DFT results

Na substituting for Bi (Na_{Bi}) (site 2 of 2) in rhombohedral BaBiO3 [R-3] (1 out of 8) was studied in SevenNet-0 (machine-learned potential), where its substitution energy equals 0.19 eV.

Within r2SCAN meta-GGA, W substituting for Zn (W_{Zn}) in wolframite-type ZnMoO4 (1 out of 4) (remark: doubtful) is found to have a substitution energy of 0.51 eV.

A (100)-oriented surface of AgNiO2 [C2/m] (5.2-Å-thick slab) was studied in HSE06 hybrid DFT (remark: doubtful: this k-mesh is coarse for a metal), where its electron affinity equals 4.63 eV.

Vanadium substituting for Cr (site 2 of 5) in Nb3Cr5N4 [P4mm] (1 out of 20) was studied in r2SCAN meta-GGA (remark: doubtful), where its density of states within about 0.4 eV of the Fermi level equals 0.313 states/eV per atom, its spin polarisation near the Fermi level equals -13.97 %, its net spin moment of the cell equals 5.991 μB and its largest spin moment on one atom equals 2.496 μB.

Within PBEsol+DMFT, Ru2Co3Cu5 [P-6m2] is found to have a largest lasting moment of a d shell in the paramagnet of 0.520 μB and a largest instantaneous moment of a d shell of 1.559 μB.

VNi [Cmmm] was studied in DFT (PBEsol), where its density of states within about 0.4 eV of the Fermi level equals 1.252 states/eV per atom.

Within r2SCAN meta-GGA, CoNiAl [I4_1md] is found to have a lattice constant a of 3.519 Å and a lattice constant c of 22.37 Å.

Within HSE06 hybrid DFT, Ag2SiS3 [Cmc21] is found to have a volume of 21.7 Å³ per atom.

Within BLYP, a (11-20)-oriented surface of ordered Li3As0.5Sb0.5 [P-6m2] (11.2-Å-thick slab) is found to have an electron affinity of 2.65 eV.

Within WC, a (100)-oriented surface of MoCr3Rh4 [I4/mmm] (9.3-Å-thick slab) (remark: not the ground state; doubtful) is found to have a magnetic moment of 0.29 μB per atom.

Within rVV10, a two-dimensional (2D) nanosheet of TaMoSe4 [Cm] (2L) is found to have a density of states within about 0.2 eV of the Fermi level of 0.262 states/eV per atom.

A (100)-oriented surface of ZrTiAg [I4mm] (9.3-Å-thick slab) was studied in DFT-LDA, where its work function equals 3.74 eV.

BaAu2SiS2Se2 [P2_12_12] was studied in r2SCAN meta-GGA, where its onset of strong absorption (10 per μm) equals 2.896 eV, its reflectance at 589 nm equals 22.83 %, its refractive index at 589 nm equals 2.830, its extinction coefficient at 589 nm equals 0.024, its refractive index at 193 nm equals 1.988 and its extinction coefficient at 193 nm equals 1.768.

The neutral Ag vacancy (V_{Ag}) (site 2 of 5) in Ag5In3 [P3m1] (supercell of 32 atoms, under silver-rich conditions) was studied in N12 (remark: doubtful: it includes the strain energy of another functional's geometry), where its formation energy equals 0.94 eV.

Within r2SCAN meta-GGA, Ca2LaZn2Ga2 [R-3m] is found to have a lattice constant a of 4.427 Å and a lattice constant c of 32.32 Å.

Within AM05, SnGe3STe2Se [P1] is found to have a volume of 25.7 Å³ per atom.

ordered AtBr0.5Cl2.5 [Cm] was studied in r2SCAN+D3(BJ) (remark: doubtful: it relaxed to a cell whose proportions differ from the given one's by over 8%), where its calculated band gap equals 1.55 eV.

CdHgZn3Te5 [R3m] was studied in r2SCAN meta-GGA, where its formation energy equals -0.47 eV per atom.

Within HISS, a sheet of In6Ga2TeSe7 is found to have a calculated widest gap near the Fermi level of 2.602 eV and a calculated gap between filled and empty levels of 2.602 eV.

Cs2In3 [I4/mmm] was studied in PET-OMat-S (machine-learned potential), where its volume equals 44.1 Å³ per atom. Experiment gives Cs2In3 (I-4m2) a volume of 39.42 Å³/atom (diffraction).

Within HSEsol, Ta substituting for Nb (Ta_{Nb}) (site 1 of 2) in ZrNb2MoS8 [P3m1] (1 out of 6) (remark: doubtful) is found to have a net spin moment of the cell of 5.038 μB.

Cl substituting for Se (Cl_{Se}) (site 2 of 2) in Pb8SSe6Te [Cmmm] (1 out of 12) was studied in AM05 (remark: doubtful: it includes the strain energy of another functional's geometry), where its substitution energy equals -0.33 eV.

Within r2SCAN meta-GGA, Rh substituting for Zn (Rh_{Zn}) in B1 ZnO (1 out of 16) is found to have a substitution energy of 3.51 eV.

The neutral Hf vacancy (V_{Hf}) in HfCr2 [Fd-3m] (24 atoms per supercell) was studied in r2SCAN meta-GGA, where its mean outward shift of the defect site's first shell of neighbours equals -0.006 Å and its largest shift of a host atom equals 0.094 Å.

PbZn3S4 [P-43m] was studied in r2SCAN meta-GGA, where its lattice constant a equals 5.693 Å.

Sc4C2SSe [Amm2] was studied in DFT-LDA, where its density of states within about 0.4 eV of the Fermi level equals 0.118 states/eV per atom.

Within DFT (PBEsol), a neutral Al antisite on the P site (Al_{P}) (site 2 of 3) in Ga5Al3P3As5 [P3m1] (48 atoms per supercell) (remark: doubtful) is found to have a net spin moment of the cell of 0.118 μB and a largest spin moment on one atom of 0.013 μB.

Within HSE06 hybrid DFT, Pb substituting for Al (site 4 of 6) in GaAl3As4 [R3m] (1 in 18) is found to have a calculated gap between filled and empty levels of 0.000 eV and a largest spin moment on one atom of 0.105 μB.

Within DFT (PBEsol), Sr2PdAg [P2_1/m] (remark: without LO-TO splitting) is found to have a highest zone-center phonon of 139 cm⁻¹.

Within BEEF-vdW, Ca substituting for Ba (Ca_{Ba}) in Ba2IrO4 [I4/mmm] (1 out of 10) (remark: doubtful: it includes the strain energy of another functional's geometry) is found to have a substitution energy of 0.25 eV.

A (110)-oriented surface of Zr2Ti2CrN5 [I4mm] (8.7-Å-thick slab) was studied in HSE06 hybrid DFT (remark: not the ground state), where its density of states within about 0.2 eV of the Fermi level equals 0.198 states/eV per atom, its spin polarisation near the Fermi level equals -31.93 % and its largest spin moment on one atom equals 3.134 μB.

ordered Mg0.5Cd2.5Ga [Amm2] was studied in r2SCAN meta-GGA, where its formation energy equals 0.04 eV per atom.